DFT results

Formula & Space group & Case & Method & Remark & Result & expt. \\
\hline
ZrSi2C3 & Imm2 & on the lattice of TiSi2C3 & HSE06 & - & lowest Γ-point phonon frequency excluding acoustic modes (imaginary reported as negative) 164.4 cm-1 & - \\
CdHg₂STe₂ & No. 8 & - & Stillinger-Weber (force field) & - & B_0 48 GPa & - \\
Zr2InC & R3m & - & PBEsol & - & B_0 127 GPa & Zr2InC (211 MAX phase, hexagonal, P63/mmc): bulk modulus 127 GPa (powder, high-pressure XRD in DAC) \\
zinc-blende ZnSe & F-43m & +3.38% shear strain between [110] and [001] & PET-OMat-S (machine-learned potential) & - & mean κ_lat (T = 300 K) 14.96 W/m·K; mean phonon thermal conductivity κ_ph at room temperature, excluding phonon-isotope scattering 15.72 W/m·K & unstrained ZnSe (F-43m): thermal conductivity 18 W/(m K) (polycrystal, CVD) \\
Pt₂ZrMgSr & No. 119 & - & HSE06 & - & electronic DOS in a window of about ±0.2 eV centered on the Fermi energy 0.602 states/eV per atom; modulus of rigidity (Hill average) 27.09 GPa; Hill Young's modulus E_H 73.62 GPa; elastic modulus C11 119.5 GPa; elastic modulus C12 64.62 GPa; elastic modulus C13 69.11 GPa & - \\
MoNi3 & Pmmn & - & PBEsol & - & a-axis length 4.179 angstrom; b-axis lattice constant 4.968 angstrom; lattice parameter c 4.405 angstrom; density 9.880 g/cm^3; average nearest-neighbor distance ⟨d_NN⟩ 2.477 angstrom & a = 4.228, b = 5.064, c = 4.448 Å (diffraction, on the paper's own axes) \\
MnCd₂Se₃ & No. 186 & - & PBEsol & not the ground state & lowest Γ-point phonon frequency excluding acoustic modes (imaginary reported as negative) 20.66 cm-1 & - \\
SrLiP & No. 129 & - & PET-MAD-S 1.6 (machine-learned potential) & - & modulus of rigidity (Hill average) 29.03 GPa; Hill Young's modulus E_H 71.86 GPa; elastic modulus C11 95.72 GPa; elastic modulus C12 20.61 GPa; elastic modulus C13 31.97 GPa; elastic modulus C33 57.32 GPa & - \\
HgCd₄Te₅ & No. 160 & +1.5% shear strain between [11-20] and [0001] & r²SCAN & - & average nearest-neighbor distance ⟨d_NN⟩ 2.838 angstrom; smallest first-neighbour distance of mercury 2.842 angstrom; longest center-to-vertex distance in the Hg coordination polyhedron 2.847 angstrom & - \\
GaPSe₄ & No. 112 & - & LDA & doubtful: it relaxed to a cell whose proportions differ from the given one's by over 8% & formation energy per atom -0.2 eV per atom & - \\
SnZrBa₂O₆ & No. 225 & - & SCAN+rVV10 & - & atomic volume 14 Å3/atom & - \\
L12 NiAu₃ & - & - & MACE-MPA-0 (machine-learned potential) & - & atomic volume 16 Å3/atom & - \\
TiZr₅Si₄ & No. 83 & - & r²SCAN & - & formation energy per atom -0.9 eV per atom & - \\
MgSe₂ & No. 58 & on the lattice of MgTe2 & r²SCAN & - & average nearest-neighbor distance ⟨d_NN⟩ 2.635 angstrom; avg. NN distance at the Se site (4 neighbors) 2.871 angstrom & - \\
CuPt₂B & No. 164 & - & PBEsol & - & direction-averaged resistivity scaling figure of merit (ρ_0λ) 15.23 10⁻¹⁶ Ω m²; ab-plane ρ × λ 18.62 10⁻¹⁶ Ω m²; ρλ product along [001] 11.17 10⁻¹⁶ Ω m²; isotropic Poisson ratio (VRH) 0.406; isotropic aggregate V_P 4.147 km/s; aggregate shear-wave velocity V_S 1.653 km/s & - \\
K3Sc3Te5Se & Cm & - & r²SCAN & - & density 4.255 g/cm^3; average nearest-neighbor distance ⟨d_NN⟩ 3.002 angstrom; a-axis length 7.370 angstrom; b-axis lattice constant 12.76 angstrom; lattice parameter c 8.410 angstrom; interaxial angle β in the conventional cell 107.0 ° & - \\